Calculated properties

Compound & Space group & System & lab value & Method & Calculated min. direct gap [eV] \\
\hline
Na2OsO4 & P-62m & - & - & r2SCAN+rVV10 & 0.591 \\
CdScInO4 & R3m & under uniaxial strain of +3% in the [0001] direction & - & PBE0 & 3.155 \\
B2AsSb & P3m1 & - & - & WC & 1.091 \\
AgCuGa2Se4 & I-4 & -2% biaxial strain in the (001) plane & - & RPBE+D3 & 0.312 \\
CsSnI2Br & P4/mmm & +1.6% (001) biaxial strain & CsSnI2Br (alloy, Pm-3m): band gap 1.37 eV (film, optical absorption onset) & revPBE & 0.726 \\
ordered Zr0.5Ti0.5O2 & Pc & - & Zr0.5Ti0.5O2 (alloy, Pbcn): band gap 3.65 eV (diffuse reflectance at room temperature) & PBEsol & 3.039 \\
InGa5As6 & P3m1 & - & - & PBEsol0 & 1.470 \\
BiTeCl & P63mc & - & band gap 0.77 eV (an absorption edge that doping may raise slightly, at 5 K, by infrared transmission, on thin flakes) & HSEsol & 1.734 \\
Rh2O3 & R-3c & +1.6% (0001) biaxial strain & unstrained Rh2O3 (III, Pbca): band gap 1.2 eV & HSE06@PBE & 2.044 \\
SrMgSeTe & R3m & - & - & GW (G0W0@PBE) & 2.824 \\
K2Te & Fm-3m & - & - & HSE06@PBE & 2.844 \\
CdZnS2 & P3m1 & -3% biaxial strain in the (11-20) plane, other dimensions held & - & HSE06@PBE & 2.605 \\
CdPbSSe & Cm & - & - & LDA & 1.402 \\
zinc-blende CdTe & F-43m & under uniaxial strain of -1% in the [111] direction & unstrained CdTe (cubic, F-43m): band gap 1.45 eV & GW (G0W0@PBE) & 1.427 \\
beta-Sn3N4 & - & under uniaxial strain of -3% in the [0001] direction & unstrained Sn3N4 (γ, spinel, Fd-3m): band gap 1.55 eV & PBE0@PBE & 1.970 \\
wurtzite InP & P63mc & +1.2% uniaxial strain along [0001] & InP (P63mc): band gap 1.42 eV (nanostructure, 300 K, photoluminescence) & PBEsol & 0.541 \\
KLaTiO4 & P4/nmm & pressure: 2.5 GPa & KLaTiO4 (P4/nmm) at ambient pressure: band gap 4.09 eV (powder) & B3LYP & 4.535 \\
zinc-blende GaN & F-43m & - & band gap 3.23 eV (β, 300 K, direct) & PBE0 & 3.577 \\
MgCdZnS3 & P3m1 & +1.2% (0001) biaxial strain & - & HSE06@PBE & 2.545 \\
ordered AlP0.5As0.5 & R3m & -3% (0001) biaxial strain & - & LDA & 1.991 \\
ordered Cd0.5Zn0.5Se & P3m1 & - & Cd0.5Zn0.5Se (alloy, F-43m): band gap 2.1 eV (experimental value quoted from Adachi's 2009 compilation) & HSE06+D3(BJ) & 1.800 \\
ordered Hg0.2Zn0.8S & R3m & - & - & r2SCAN+rVV10 & 1.367 \\
B6N5P & P-62m & - & - & HSE06@PBE & 1.886 \\
Li4BN2Cl & P4/mmm & - & - & PBE & 2.644 \\
CrO3 & Ama2 & - & band gap 2.0 eV & PBEsol & 2.008 \\
ReNbS2Te2 & - & nanosheet & - & HSE06 & 1.696 \\
hexagonal BaTiO3 & P63/mmc & -2% (0001) biaxial strain & unstrained BaTiO3 (tetragonal, P4mm): smallest direct gap 3.05 eV (single crystal, 298 K, from k^2 extrapolation, optical absorption edge) & PBEsol & 1.833 \\
ZrSSe & P21/m & on the lattice of SnSSe & - & LDA & 0.594 \\
ordered Ge0.25Si0.75O2 & C2 & pressure: 4 GPa & - & PBEsol & 4.777 \\
HCl & I4mm & pressure: 3 GPa & - & HSE06@PBE & 6.778 \\
InGaAlN3 & P3m1 & - & - & PBE & 0.555 \\
GaB5N4P2 & Amm2 & at 1.5 GPa & - & r2SCAN+D3(BJ) & 1.050 \\